DFT results

When AuScS₂ [P6₃/mmc] (temperature: 300) is calculated with Boltzmann equation in r²SCAN+rVV10, the isotropically averaged lattice contribution to the thermal conductivity at 300 K (vdW-corrected r2SCAN) is 6.60 W m⁻¹ K⁻¹.
When Re₃BeAlSi₄ [Imm2] is calculated with r2SCAN, the volume is 12.7 A^3/atom.
When CrSeI [F-43m] is calculated with HSE06, the calculated energy band gap is 1.44 eV.
When LiAlSiS₄ [C2] is calculated with r²SCANh, the calculated energy band gap is 4.20 eV.
We ran Boltzmann equation in r²SCAN on Sm₂VO₄(PO₄) [C2/m] and found that its off-diagonal fraction κOD/κL at 300 K (BTE, r2SCAN) is 5 %, its average κL (r2SCAN, 300 K) is 7.59 W m⁻¹ K⁻¹, its max-to-min anisotropy ratio of the phonon thermal conductivity at 300 K from r²SCAN BTE calculations is 1.59, its lowest directional κL at 300 K (r2SCAN, phonon BTE) is 5.80 W m⁻¹ K⁻¹ and its mean phonon Γ/ω (r2SCAN, 300 K) is 1.7 %.
We ran r²SCAN, from the Fermi surface on W₃NiP₂ [P2₁/m] and found that its ⟨ωp⟩ is 3.16 eV.
We ran PBEsol on Pt₂CuGa [P4/mmm] and found that its logarithmic average phonon frequency ω_log is 11.7 meV and its product λ⟨ω²⟩ of EPC constant and mean square phonon frequency is 34 meV².
When Sr₂Hf(CN₂)₄ [Pmna] is calculated with HSE06, the calculated direct gap Eg^dir is 4.07 eV.
When LiCaGaN2 [P21/c] is calculated with Boltzmann equation in r²SCAN, the average κL (r2SCAN, 300 K) is 8.1 W m⁻¹ K⁻¹.
When MgZrCu₂ [Fm-3m] is calculated with r2SCAN, the hyperbolic bandwidth is 0.00 eV, the C* (CIE L*C*h) is 2, the CIELAB lightness is 73, the a* is -2, the b* is 0.00 and the plasma energy (minimum over polarisation directions) is 4.34 eV.
We ran r2SCAN on YCuGe2 [Cmcm] and found that its volume is 18.4 A^3/atom.
When Sn2(BO3)Cl [P321] is calculated with r²SCAN with spin-orbit coupling, the valence-band-edge spin splitting calculated with r²SCAN is 12 meV, the Rashba spin-orbit coupling strength at the top of the valence band in r2SCAN is 0.08 eV Å, the r2SCAN share of the spin texture along one axis near the VBM is 95 %, the overall proportion of VBM spin polarization along one axis from r2SCAN is 34 % and the CB-edge spin splitting Δc from r2SCAN is 36 meV.
We ran r2SCAN on NO2 [P63mc] (element: O) and found that its mean screening shift of the O 1s core level is 1.76 eV.
We ran r²SCAN+rVV10 on RbInTe2 [I4/mcm] and found that its pressure coefficient of the mean refractive index is 62.95 10⁻³ per GPa, its max. stress optical coefficient (SOC) is 56.43 per TPa, its maximum acousto-optic figure of merit M2 for longitudinal waves is 134.3 10⁻¹⁵ s³/kg and its max. Brillouin FOM (n⁷p²/ρv) is 1717 10⁻⁹ m² s/kg.
We ran anisotropic Eliashberg theory in PBEsol on YGaI [P-3m1] and found that its superconducting critical temperature Tc (anisotropic Migdal–Eliashberg) is 0.0 K.
When WSe₂ [P-6m2] is calculated with r²SCAN+rVV10, the volume is 22.6 A^3/atom. Experimentally, WSe2 (P63/mmc) has a volume of 20.15 Å³/atom (diffraction).
We ran r2SCAN on ScHfTcPt [F-43m] and found that its theoretical density is 12.45 g/cm³, its E_compound − E_competing phases is 40 meV/atom, its cohesion energy is 6.46 eV atom⁻¹ and its DOS(EF) is 0.27 per eV per atom.
We ran a calculation of effective masses (r²SCAN on HSE06's structure, without spin-orbit coupling) on YGeSbO6 [P312] and found that its lowest hole effective mass in any crystal direction is 2.79 mₑ, its maximum eigenvalue of the hole effective-mass tensor is 6.87 mₑ, its splitting between the top two valence bands at the VBM is 0.23 eV, its minimum CB to CB+1 separation ΔE_min around the CBM is 2.50 eV and its smallest energy separation to the next band among states near the valence band maximum is 0.00 eV.
When BaSi₂Se₅ [Pnma] is calculated with r²SCAN+rVV10 with independent particles and HSE06's gap, the variation of the optical absorption onset with polarisation is 0.29 eV and the α(589 nm) is 0.00 per μm.
When KLiBeF4 [R3] is calculated with r²SCAN+rVV10, the theoretical density is 2.22 g/cm³, the E_compound − E_competing phases is 28 meV/atom and the cohesion energy is 4.76 eV atom⁻¹.
When Mn₃RuOs [Imm2] is calculated with r2SCAN, the calculated energy band gap is 0.00 eV.
We ran HSE06 on LuCr₂Ga [Fm-3m] and found that its calculated direct gap Eg^dir is 1.71 eV.
When YCuTe2 [P3m1] is calculated with r2SCAN, the formation energy from the elements is -1.06 eV atom⁻¹.
We ran isotropic Eliashberg theory in PBEsol on Zr2Sb [I4/mmm] and found that its Tc (isotropic Migdal–Eliashberg) is 1.6 K.
When LaAlH₆ [R-3m] is calculated with r2SCAN, the formation energy from the elements is -0.43 eV atom⁻¹.
When KTaB2O6 [Pmn21] is calculated with HSE06, the calculated direct gap Eg^dir is 5.64 eV.
We ran r2SCAN on LiMg₂Au [F-43m] and found that its volume is 17.4 A^3/atom.
When Y₅Ru₂ [C2/c] is calculated with PBE, the volume is 26.1 A^3/atom.
We ran r²SCAN+rVV10 on BaYTe₂ [R-3m] and found that its calculated energy band gap is 0.00 eV.
When NaCaSb [P-62m] is calculated with HSE06, the calculated energy band gap is 1.51 eV.
We ran r²SCAN+rVV10 on Pb₃Br₂Cl₄ [P2₁2₁2₁] and found that its theoretical density is 6.37 g/cm³, its E_compound − E_competing phases is 3 meV/atom and its cohesion energy is 3.28 eV atom⁻¹.
We ran r2SCAN on KYGe₄ [P-3m1] and found that its formation energy from the elements is -0.43 eV atom⁻¹.